At the GGA-PBEsol level, Cu$_{3}$NbSe$_{3}$Te (space group R3m, No. 160) shows a static k value of 8.9. According to GGA-PBEsol, KInC$_{2}$O$_{6}$ (space group R$\bar{3}$, No. 148) (+1.6% (0001) biaxial strain) has a static k value of 7.4. According to GGA-PBEsol, Mg$_{3}$ZnGe$_{2}$O$_{8}$ (space group R$\bar{3}$m, No. 166) has a static k value of 9.8. At the r²SCAN level, silver tetracyanoborate (AgBC$_{4}$N$_{4}$) (space group P$\bar{4}$3m, No. 215) shows a static k value of 3.1. At the r²SCAN level, CdZn4SeTe4 (space group Imm2) shows a static k value of 10.5. At the GGA-PBEsol level, LuHfNbO$_{6}$ (space group P$\bar{3}$1c, No. 163) shows a static k value of 30.5. At the GGA-PBEsol level, CsYIn$_{2}$BrCl$_{5}$ (space group P1, No. 1) shows a static k value of 11.7. At the GGA-PBEsol level, NbN (space group I41md) (+1.2% biaxial strain in the (001) plane) (remark: doubtful) shows a static k value of 29.1. At the r²SCAN level, Na$_{2}$YBiTe$_{4}$ (space group P2/m, No. 10) (-1% (100) biaxial strain) shows a static k value of 23.5. According to r²SCAN, B4 magnesium selenide (+0.75% (11$\bar{2}$0) biaxial strain) has a static k value of 6.8. At the GGA-PBEsol level, calcium ferrite-type strontium indium oxide (-1.6% (001) biaxial strain) shows a static k value of 13.6. In the lab, unstrained SrIn2O4 (Pnma) shows a static permittivity of 11.2 (polycrystal, infrared reflectivity). At the GGA-PBEsol level, BaYCuSe$_{3}$ (space group Cmcm, No. 63) (-3% (001) biaxial strain) (remark: doubtful) shows a static k value of 15.6.